formula & symmetry & system & functional & remark & result & observed \\
\hline
WSSe & Cm & - & r2SCAN+rVV10 & - & calculated Eg (direct) 1.526 eV & WSSe (alloy, P63/mmc): optical gap = 1.77 eV (1 layer, micro-photoluminescence peak) \\
KNa4Ba & P-6m2, No. 187 & neutral sodium-on-potassium antisite (Na_K), 36 atoms per supercell, pure elements as reference & DFT-PBEsol & - & formation energy E_f 0.1 eV & - \\
CsCl-type LiAg (110) surface & - & d_slab = 4.4 Å & DFT (r2SCAN) & - & work function φ 3.3 eV & - \\
BaSrCuO2Br (11-20) surface & R3m, No. 160 & d_slab = 4.1 Å & DFT (LDA) & - & E_vac − E_VBM 3.3 eV & - \\
TiMo2Si6 & C222, No. 21 & - & DFT-PBE & - & a-axis lattice constant 4.703 Å; lattice parameter b 8.096 Å; unit-cell edge length c 6.492 Å & - \\
Ta2WMo2 (100) surface & C2/m, No. 12 & d_slab = 6.5 Å & AM05 & - & D(E) averaged from about 0.2 eV below to about 0.2 eV above EF 1.160 states/eV per atom & - \\
MnP-type ZrTe (100) surface & - & d_slab = 7.4 Å & DFT-PBE & - & mean distance to the closest neighbouring atom 2.846 Å; vertical distance between the film's topmost and bottommost nuclei 7.830 Å; closest atom–atom distance 2.818 Å & - \\
ordered Mg0.5Zn0.5O & R-3m, No. 166 & gallium replacing zinc (Ga_Zn), substitution level 1/8 & DFT-PBEsol & - & substitution energy E_sub 0.9 eV & - \\
Ga2AlN3 & P6_3mc, No. 186 & - & DFT-PBEsol & - & a-axis lattice constant 3.159 Å; unit-cell edge length c 15.38 Å & - \\
ScGe2SbSe5 & P3m1 & sheet, 1 layer & DFT (LDA) & doubtful & EA 4.4 eV & - \\
Sc5InN6 & C2/m & - & DFT-PBE & - & compression modulus 192 GPa & - \\
bcc Fe (001) surface & Im-3m, No. 229 & d_slab = 12.7 Å & DFT-PBE & - & net magnetization 2.4 μB per atom & - \\